DFT results

Calculations on OsAl in Pm-3m with r2SCAN meta-GGA yield a ΔE_f of -0.44 eV/atom. In the lab, it shows a formation enthalpy of -77 kJ/mol (powder, direct synthesis calorimetry).

Calculations on Sc3V2C4 in R-3m with r2SCAN meta-GGA yield a ΔE_f of -0.57 eV/atom.

Calculations on the (101) CuHgZnBeAlTe5 surface in C2 with r²SCAN+rVV10 yield a surface energy γ of 0.46 J m-2.

With r2SCAN meta-GGA, we obtain for RbYU2O8 in R-3m a mass density of 7.62 g/cc, an E_hull (compound itself excluded from the hull) of 9 meV/atom and a cohesive energy per atom of 6.55 eV/atom.

With the study of adsorption in HSE06 (starting from r²SCAN's structures), we obtain for the (110) Hf15Ge16 surface in Cm a hybrid-DFT (HSE06) adsorption energy for *N of -0.94 eV.

Calculations on K3VO4 in P63 with r2SCAN meta-GGA yield a magnetization M of 0.00 μB per atom.

Calculations on Mg7Be8InS16 in P-4 with r²SCANh yield a magnetization M of 0.00 μB per atom.

Calculations on K2SnSe3 in Pnma with r2SCAN meta-GGA yield a cell volume per atom of 32.6 Å³ per atom.

Calculations on Na8Au2Te5Cl30 in P-1 with HSE06 hybrid DFT yield a calculated energy band gap of 2.64 eV.

Calculations on Cu3Cd2Al3Te6Se2 in P2 with DD-r²SCANH with spin-orbit coupling yield a calculated energy band gap of 1.70 eV.

Calculations on interstitial hydrogen in Mg2P2Se6 in R-3 with the study of a defect in DD-RSH-CAM (with r²SCAN+rVV10's lattice and size correction) yield a DD-RSH-CAM acceptor ionisation energy of the defect, measured from the valence band edge of 1.72 eV, a DD-RSH-CAM energy separation between the deepest defect level and the nearer of the VBM and CBM of 1.72 eV, an E_C − E_D of interstitial hydrogen (DD-RSH-CAM) of 1.81 eV and a ΔE_form(H_i, q = +1, E_F = E_VBM) from DD-RSH-CAM with a H2(g) reservoir of 0.11 eV.

Calculations on Ti15Sn4TcO40 in P-1 with r2SCAN meta-GGA yield a K_0 of 200 GPa.

With r²SCAN+rVV10, we obtain for the (110) GeS2 surface in I213 a surface energy γ of 0.28 J m-2.

With r2SCAN meta-GGA, we obtain for K2NiF4-type CaNdAlO4 in I4mm a K_0 of 176 GPa.

With r²SCAN+rVV10, we obtain for CsCu2Sb in C2/m a ΔE_f of -0.15 eV/atom.

Calculations on BaLaZr3Ru2SnS in P4/nmm with r2SCAN meta-GGA yield a mass density of 6.66 g/cc, an E_hull (compound itself excluded from the hull) of 30 meV/atom, a cohesive energy per atom of 5.71 eV/atom and a density of states at the Fermi level of 0.30 per eV per atom.

Calculations on BiSb4Te2 in C2/m with r²SCAN+D4 yield a mass density of 7.03 g/cc, an E_hull (compound itself excluded from the hull) of 36 meV/atom and a density of states at the Fermi level of 0.34 per eV per atom.

Calculations on HoGaO3 in P63cm with r2SCAN meta-GGA (remark: 4f levels left out) yield a calculated energy band gap of 3.66 eV.

Calculations on Li7Hf14N18 in C2/m with r2SCAN meta-GGA yield a G of 157 GPa and a Young's modulus E of 375 GPa.

With r2SCAN meta-GGA, we obtain for Ba6Mg2MnThMo2O18 in Immm a G of 74 GPa and a Young's modulus E of 186 GPa.

With HSE06+D3, we obtain for CuInTe2 in I-42d a ΔE_f of -0.33 eV/atom. In the lab, CuInTe2 (I-42d) shows a formation enthalpy of -107.1 kJ/mol.

Calculations on Ca2CoMoO6 in P21/c with r²SCAN+U yield a ΔE_f of -2.50 eV/atom.

Calculations on Sr4Cd2As2Se3 in P-3m1 with HSE06 hybrid DFT yield a calculated smallest valence-to-conduction band separation at the same k-point of 1.40 eV.

Calculations on LaCo9Si4 in I4/mcm with r2SCAN meta-GGA yield a magnetization M of 0.72 μB per atom.

Calculations on Ta35WN18 in P1 with r2SCAN meta-GGA yield a mass density of 15.72 g/cc, an E_hull (compound itself excluded from the hull) of 20 meV/atom, a cohesive energy per atom of 7.91 eV/atom and a density of states at the Fermi level of 0.33 per eV per atom.

Calculations on RaMn4FeGe2Sb in P4/mmm with r2SCAN meta-GGA yield a mass density of 6.90 g/cc, an E_hull (compound itself excluded from the hull) of 68 meV/atom, a cohesive energy per atom of 3.57 eV/atom and a density of states at the Fermi level of 0.20 per eV per atom.

Calculations on Sr5Zr3F22 in P21212 with r2SCAN meta-GGA yield a cell volume per atom of 13.5 Å³ per atom. As measured, it has a volume of 13.49 Å³/atom (diffraction).

Calculations on the (010) La2SiO4Te surface in Pbcm with r²SCAN+rVV10 yield an ionisation energy I at the semilocal level of 5.15 eV and a χ (semilocal DFT) of 2.70 eV.

Calculations on Mn5FeCr6N12 in Cm with HSE06 hybrid DFT yield a calculated energy band gap of 0.00 eV.

With r2SCAN meta-GGA, we obtain for PbSi2O5 in Pnma a ΔE_f of -2.56 eV/atom.

Calculations on the (0001) Cu3Ti4Te8 surface in P-3m1 with r2SCAN meta-GGA yield an E_vac − E_F of 4.22 eV.

Calculations on BaMn3Co8Si3P2 in P4/mmm with r2SCAN meta-GGA yield a γ (most stable face and termination) of 0.60 J m-2 and an electron work function for the energetically most favorable surface orientation and termination of 2.45 eV.